Relaxed structures from a DFT study of Cu on B's site in BN (F-43m)

They can include metastable forms and reference structures, such as a clean host or a free molecule. Learned potentials proposed many of the starting structures, and made any amorphous part.

A periodic cell (B63CuN64, charge +2), relaxed in HSE06 with forces of up to 0.19 eV/Å left:
128
Lattice="-7.2194 0 7.2194 0 7.2194 7.2194 -7.2194 7.2194 0" pbc="T T T"
B -1.842 0.009 1.834
B -0.014 1.839 1.836
B -1.814 3.612 1.806
B -3.609 5.407 1.805
B -5.385 7.204 1.834
N -2.712 2.704 2.704
N -4.515 4.509 2.704
N -6.321 6.314 2.707
N -8.125 8.118 2.708
B -3.614 0.01 3.607
B -1.815 1.808 3.612
B -7.212 3.606 3.608
B -3.614 3.607 3.604
B -0.016 3.607 3.608
B -9.028 5.41 3.618
B -5.412 5.405 3.612
B -1.814 5.406 3.599
B -7.223 7.216 3.617
B -3.613 7.203 3.607
B -5.418 9.022 3.618
N -4.516 2.704 4.507
N -6.319 4.509 4.508
N -2.711 4.509 4.507
N -8.126 6.314 4.51
N -4.515 6.312 4.508
N -9.931 8.12 4.508
N -6.321 8.118 4.51
N -8.128 9.923 4.508
B -3.609 1.806 5.404
B -9.03 3.62 5.412
B -5.414 3.612 5.404
B -1.813 3.601 5.404
B -10.822 5.409 5.413
B -7.221 5.413 5.414
B -3.618 5.407 5.404
B -0.01 5.373 5.371
B -9.027 7.218 5.415
B -5.42 7.214 5.415
B -1.844 7.207 5.374
B -7.225 9.019 5.414
B -3.625 9.023 5.413
B -5.416 10.813 5.412
N -6.324 2.706 6.311
N -8.126 4.512 6.314
N -4.515 4.508 6.31
N -9.93 6.314 6.314
N -6.321 6.313 6.313
N -2.711 6.317 6.311
N -11.736 8.115 6.311
N -8.126 8.119 6.313
N -4.517 8.118 6.314
N -9.932 9.924 6.309
N -6.321 9.921 6.314
N -8.122 11.726 6.311
B -5.395 1.827 7.191
B -7.225 3.618 7.218
B -3.613 3.606 7.19
B -9.027 5.413 7.221
B -5.42 5.414 7.215
B -1.832 5.386 7.191
B -10.824 7.214 7.218
B -7.224 7.216 7.217
B -3.623 7.218 7.218
B -9.026 9.018 7.215
B -5.419 9.019 7.221
B -1.848 9.062 7.214
B -7.221 10.815 7.218
B -3.613 10.826 7.223
B -5.379 12.589 7.214
N -8.124 2.708 8.118
N -9.931 4.51 8.121
N -6.32 4.51 8.117
N -11.735 6.315 8.118
N -8.125 6.314 8.119
N -4.516 6.314 8.118
N -9.931 8.119 8.118
N -6.321 8.118 8.119
N -2.712 8.117 8.118
N -11.722 9.938 8.133
N -8.126 9.922 8.118
N -4.516 9.923 8.121
N -9.943 11.714 8.133
N -6.322 11.725 8.118
N -13.416 8.247 8.261
N -8.25 13.405 8.261
B -5.422 3.619 9.024
B -7.226 5.414 9.021
B -3.625 5.416 9.024
B -9.026 7.213 9.02
B -5.42 7.219 9.021
B -10.821 9.017 9.023
B -7.22 9.018 9.021
B -3.618 9.026 9.024
B -9.024 10.813 9.024
B -5.413 10.82 9.025
B -7.213 12.593 9.056
N -8.127 4.509 9.923
N -9.931 6.313 9.924
N -6.32 6.314 9.922
N -11.716 8.126 9.945
N -8.126 8.118 9.923
N -4.515 8.12 9.924
N -13.534 9.944 9.945
N -9.931 9.923 9.925
N -6.319 9.923 9.923
N -11.735 11.728 9.925
N -8.132 11.708 9.945
N -9.949 13.526 9.944
B -5.419 5.411 10.815
B -7.223 7.216 10.818
B -9.028 9.021 10.815
B -5.414 9.026 10.819
B -10.833 10.826 10.827
N -8.125 6.314 11.727
N -9.945 8.125 11.714
N -6.322 8.118 11.727
N -11.735 9.923 11.73
N -8.131 9.941 11.712
N -13.535 11.71 11.712
N -9.931 11.728 11.73
N -11.72 13.527 11.714
B -5.383 7.225 12.593
B -7.217 9.06 12.591
N -8.268 8.267 13.405
N -13.397 13.385 13.405
N -9.952 9.946 13.53
N -11.714 11.705 13.53
Cu -7.223 7.216 14.422

A periodic cell (B63CuN64, charge +2), relaxed in DD-RSH-CAM:
128
Lattice="-7.2194 0 7.2194 0 7.2194 7.2194 -7.2194 7.2194 0" pbc="T T T"
B -0.003 1.832 1.834
B -1.813 3.611 1.806
B -3.609 5.406 1.804
B -5.385 7.21 1.83
N -2.71 2.703 2.705
N -4.514 4.507 2.706
N -6.321 6.313 2.711
N -8.124 8.117 2.71
B -1.812 1.806 3.612
B -7.211 3.609 3.603
B -3.612 3.605 3.605
B -0.009 3.606 3.607
B -5.413 5.405 3.611
B -1.812 5.404 3.599
B -7.222 7.215 3.613
B -3.617 7.202 3.603
B -5.417 9.023 3.617
N -4.514 2.704 4.509
N -6.318 4.508 4.511
N -2.71 4.507 4.51
N -8.125 6.312 4.511
N -4.515 6.311 4.511
N -9.93 8.119 4.511
N -6.32 8.118 4.511
N -8.126 9.923 4.511
B -7.208 1.844 5.366
B -3.608 1.804 5.406
B -5.412 3.611 5.405
B -1.811 3.601 5.406
B -7.221 5.413 5.413
B -3.618 5.404 5.405
B -9.027 7.217 5.413
B -5.42 7.214 5.413
B -1.849 7.2 5.366
B -7.224 9.019 5.413
B -3.628 9.026 5.41
B -5.417 10.818 5.412
B -7.219 12.596 5.38
N -6.321 2.705 6.314
N -8.126 4.509 6.314
N -4.515 4.508 6.314
N -9.93 6.313 6.315
N -6.319 6.313 6.315
N -2.711 6.314 6.314
N -11.732 8.117 6.314
N -8.125 8.118 6.315
N -4.515 8.118 6.314
N -9.93 9.923 6.314
N -6.32 9.923 6.315
N -8.124 11.725 6.315
B -5.388 1.825 7.202
B -7.224 3.615 7.216
B -3.612 3.605 7.197
B -9.027 5.413 7.218
B -5.42 5.413 7.215
B -1.832 5.38 7.202
B -10.825 7.214 7.217
B -7.223 7.216 7.216
B -3.621 7.217 7.216
B -9.025 9.018 7.215
B -5.42 9.02 7.218
B -1.854 9.067 7.221
B -7.221 10.818 7.217
B -3.618 10.83 7.221
N -8.124 2.705 8.117
N -9.929 4.509 8.121
N -6.32 4.508 8.119
N -11.732 6.314 8.12
N -8.125 6.313 8.12
N -4.515 6.313 8.119
N -9.929 8.118 8.12
N -6.32 8.118 8.12
N -2.711 8.117 8.117
N -11.72 9.937 8.129
N -8.126 9.922 8.12
N -4.516 9.922 8.121
N -9.945 11.712 8.13
N -6.321 11.724 8.12
N -13.414 8.235 8.249
N -8.247 13.402 8.255
B -5.419 3.616 9.022
B -7.225 5.413 9.02
B -3.624 5.411 9.022
B -9.026 7.213 9.019
B -5.42 7.218 9.02
B -10.822 9.019 9.021
B -7.22 9.018 9.019
B -3.618 9.026 9.025
B -9.026 10.814 9.021
B -5.413 10.821 9.023
B -1.838 7.218 9.054
B -7.218 12.595 9.052
N -8.125 4.508 9.923
N -9.929 6.311 9.924
N -6.321 6.314 9.925
N -11.715 8.123 9.945
N -8.126 8.119 9.924
N -4.514 8.118 9.923
N -13.535 9.94 9.943
N -9.931 9.923 9.925
N -6.318 9.923 9.924
N -11.736 11.728 9.926
N -8.131 11.707 9.946
N -9.948 13.527 9.943
B -5.417 5.41 10.817
B -7.223 7.216 10.818
B -3.613 7.223 10.827
B -9.03 9.023 10.811
B -5.411 9.025 10.819
B -10.834 10.827 10.824
B -9.029 12.629 10.836
N -8.125 6.313 11.727
N -9.95 8.127 11.71
N -6.32 8.119 11.727
N -11.736 9.925 11.731
N -8.133 9.943 11.709
N -13.537 11.713 11.714
N -9.932 11.728 11.731
N -11.721 13.53 11.715
B -5.384 7.215 12.6
B -9.032 10.84 12.629
B -10.825 12.629 12.631
N -8.299 8.293 13.364
N -13.417 13.41 13.425
N -9.954 9.947 13.53
N -11.718 11.71 13.536
Cu -7.242 7.233 14.424
B -12.603 12.596 14.43
